Within DFT-PBEsol, MgZn2O3 (space group P63mc) (remark: doubtful: it includes the strain energy of another functional's geometry) is found to have a formation energy from the elements of -1.87 eV per atom.

Sc₂O₂Te (space group I4/mmm) was studied in DFT-PBE, where its formation energy from the elements equals -2.74 eV per atom.

Ti₂MoPt (space group Fm3̄m) was studied in DFT-PBEsol, where its formation energy from the elements equals -0.67 eV per atom.

Within MS2, ZrMoS₅ (space group Pm) (remark: doubtful: it includes the strain energy of another functional's geometry) is found to have a formation energy from the elements of -0.61 eV per atom.

Pt₂Bi₃P (space group P2₁) was studied in PET-OMAD-S (machine-learned potential), where its formation energy from the elements equals -0.26 eV per atom.

Within PBE+D3(BJ), lanthanum(III) oxide (space group R3̄c) (remark: doubtful: it includes the strain energy of another functional's geometry) is found to have a formation energy from the elements of -3.37 eV per atom. Experiment gives La2O3 (A-type hexagonal, P-3m1) a formation enthalpy of -1793.7 kJ/mol.

Within DFT-PBE, Ni₄Ta₄Ge₇ (space group I4/mmm) is found to have a formation energy from the elements of -0.26 eV per atom.

Within DFT (r2SCAN), HfSn₃O₆ (space group P4/mmm) (remark: doubtful: it includes the strain energy of another functional's geometry) is found to have a formation energy from the elements of -2.02 eV per atom.

Within DFT (r2SCAN), ThBiSe (space group P4/nmm) is found to have a formation energy from the elements of -1.28 eV per atom.

B2 HfRu (space group Pm3̄m) was studied in DFT-PBEsol, where its formation energy from the elements equals -0.77 eV per atom. In experiments on it, the formation enthalpy is -183.6 kJ/mol (calorimetry).

Within optB86b-vdW, TaMo₃S₆Se₂ (space group Pm) (remark: doubtful: it includes the strain energy of another functional's geometry) is found to have a formation energy from the elements of -0.99 eV per atom.

Na₂LiS₃ (space group Amm2) was studied in PW91 (remark: doubtful: it includes the strain energy of another functional's geometry), where its formation energy from the elements equals -0.86 eV per atom.

Gd3RuO7 (space group Cmcm) was studied in PBE+U, where its formation energy from the elements equals -3.14 eV per atom.

Mg₃ZnSn₂O₈ (space group R3̄m) was studied in AM05, where its formation energy from the elements equals -2.02 eV per atom.

Li2VNbO6 (space group R3) was studied in DFT-PBE, where its formation energy from the elements equals -2.43 eV per atom.

Ag5InAsO6 (space group P312) was studied in DFT (LDA) (remark: doubtful: it includes the strain energy of another functional's geometry), where its formation energy from the elements equals -0.78 eV per atom.